DFT-HSE06 run on K2CdCr2O8·2H2O (#2) finished: calculated least direct gap = 4.30 eV, calculated band gap with spin-orbit coupling = 4.13 eV
r2SCAN+rVV10 run on PbAl2I2Br6 (#12) finished: calculated least direct gap = 3.38 eV, calculated band gap with spin-orbit coupling = 2.57 eV
DFT-HSE06 run on CdCrF6 (#148) finished: calculated least direct gap = 3.20 eV
DFT-HSE06 run on PbVF5 (#87) finished: calculated least direct gap = 2.87 eV, calculated band gap with spin-orbit coupling = 2.83 eV
DFT-HSE06 run on Mg2TaWO6 (#146) finished: calculated least direct gap = 2.41 eV
r2SCAN+rVV10 run on KCaPSe4 (#11) finished: calculated least direct gap = 1.98 eV
DFT-HSE06 run on LiPa8S17 (#12) finished: calculated least direct gap = 0.49 eV
DFT-HSE06 run on BaCu2F8 (#5) finished: calculated least direct gap = 3.75 eV, calculated band gap with spin-orbit coupling = 3.74 eV
DFT-HSE06 run on CsK3Cd2Pb2 (#6) finished: calculated least direct gap = 0.59 eV, calculated band gap with spin-orbit coupling = 0.26 eV, calculated least direct gap with spin-orbit coupling = 0.54 eV
DFT-HSE06 run on Cs2NaBiCl6 (R-3) finished: calculated least direct gap = 4.86 eV, calculated band gap with spin-orbit coupling = 3.73 eV, calculated least direct gap with spin-orbit coupling = 4.02 eV; vs experiment: Cs2NaBiCl6 (Fm-3m): optical gap = 3.42 eV (UV-vis absorption)
DFT-HSE06 run on HfTi3O8 (#2) finished: calculated least direct gap = 4.18 eV, calculated band gap with spin-orbit coupling = 4.06 eV, calculated least direct gap with spin-orbit coupling = 4.18 eV
DFT-r2SCAN run on Na3Tl(PO4)2 (#12) finished: calculated least direct gap = 2.80 eV, calculated band gap with spin-orbit coupling = 2.51 eV